Mg₃NiO₄ (Pm-3m, No. 221) was studied in DFT (r2SCAN), where its volume equals 9.2 Å³ per atom.
WICl (P-1, No. 2) was studied in r2SCAN+rVV10, where its density equals 6.95 g/cm³, its energy above competing phases equals 43 meV/atom and its cohesive energy equals 4.28 eV/atom.
LiW₂BO₈ (Pc, No. 7) was studied in DFT (r2SCAN), where its magnetic moment equals 0.00 μB per atom.
Y₂PbB₂ (P-6m2, No. 187) was studied in DFT (r2SCAN), where its magnetic moment equals 0.08 μB per atom.
KLuMo₂O₈ (P-3m1, No. 164) was studied in hybrid DFT (HSE06), where its calculated least direct gap equals 5.56 eV.
Na₂TeBr₆ (P-31m, No. 162) was studied in hybrid DFT (HSE06), where its calculated band gap equals 2.98 eV.
Ba₂CdAs₂ (Cmc2₁, No. 36) was studied in DFT (r2SCAN), where its magnetic moment equals 0.00 μB per atom.
Within DFT (r2SCAN), Sr₂TlBi₅ (I4/mmm, No. 139) is found to have a volume of 32.2 Å³ per atom.
Within DFT (r2SCAN), CaSc2ZnN (P4/mmm) is found to have a density of 3.71 g/cm³, an energy above competing phases of 184 meV/atom, a cohesive energy of 4.13 eV/atom and a states at Fermi level of 0.83 per eV per atom.
KTlCl₄ (I4₁/a, No. 88) was studied in DFT-PBE, where its density equals 3.20 g/cm³, its energy above competing phases equals -38 meV/atom and its cohesive energy equals 2.62 eV/atom.
Within r2SCAN+rVV10, Zr₆CCl₁₄ (Cmce, No. 64) is found to have a magnetic moment of 0.00 μB per atom.
Within r2SCAN+rVV10, ZrSeCl (P-1, No. 2) is found to have a largest atomic moment of 0.24 μB, a magnetisation of 0.00 T, a size of the spin polarisation at Fermi level of 0.0 % and a lead of parallel spins over the best other order of -14 meV per magnetic atom.
Within DFT (r2SCAN), (NH₄)₂CsCr(O₂)₄ (I-42m, No. 121) is found to have a density of 2.84 g/cm³, an energy above competing phases of 487 meV/atom and a cohesive energy of 3.48 eV/atom.
ZnMnSn2O6 (R3) was studied in r2SCAN+U, where its volume equals 11.8 Å³ per atom.
Within r2SCAN+rVV10, K₂SrCdSb₂ (Pmc2₁, No. 26) is found to have a volume of 33.1 Å³ per atom.
rocksalt CdS (Fm-3m, No. 225) was studied in HSEsol, where its volume equals 19.6 Å³ per atom. As measured, CdS (F-43m) has a volume of 24.81 Å³/atom (diffraction).